[DFT (LDA)] CdAlS₂Cl [No. 10], pressure: 4.5 GPa: volume = 20.0 Å³/atom
[DFT-PBEsol] Au₃CuSn₄ [No. 51], +1% strain applied along the [001] axis: volume = 21.6 Å³/atom
[DFT-PBE] Y₃Co₂Si₂ [No. 57]: volume = 18.9 Å³/atom
[rigid-ion Morse (force field)] MgZn₇O₈ [No. 160]: volume = 11.7 Å³/atom
[DFT-PBEsol] HfZr₃O₈ [No. 65]: volume = 10.8 Å³/atom
[MACE-MPA-0 (machine-learned potential)] wurtzite GaAs [P63mc], +3% biaxial strain in the (0001) plane: volume = 24.9 Å³/atom; vs experiment: unstrained GaAs (F-43m): volume = 22.59 Å³/atom (diffraction)
[DFT (r2SCAN)] Hf₃NbO₈ [No. 65]: volume = 10.6 Å³/atom
[DFT-PBEsol] TaNbO₄ [No. 14], -3% strain applied along the [100] axis: volume = 11.6 Å³/atom
[rigid-ion Morse (force field)] Mg₅Zn₂O₇ [No. 166]: volume = 9.4 Å³/atom
[AM05] Cu₃In₂AlO₆ [No. 12], pressure: 3 GPa: volume = 12.3 Å³/atom
[PET-OMat-S (machine-learned potential)] WTeMoO9 [P3m1]: volume = 14.0 Å³/atom
[DFT-PBEsol] MnFe₂Ni₉ [No. 123], +3% (110) biaxial strain: volume = 11.1 Å³/atom